Computed values

Formula & Space group & Case & experimental value & Functional & Remark & Result \\
\hline
BaMnSb$_{2}$ & I4/mmm, #139 & - & ordered moment = 3.95 μB (for Mn, at 4 K, by neutron diffraction, on a single crystal) & vdW-DF-cx & not the ground state & density of states within about 0.2 eV of the Fermi level 0.778 states/eV per atom; spin polarisation near the Fermi level -17.22 %; largest spin moment on one atom 3.908 μB \\
ordered GaAs$_{0.25}$Sb$_{0.75}$ & Cmmm, #65 & on the lattice of In4AsSb3 & - & DFT-PBE & doubtful: the cell isn't fully relaxed & density of states within about 0.2 eV of the Fermi level 0.568 states/eV per atom \\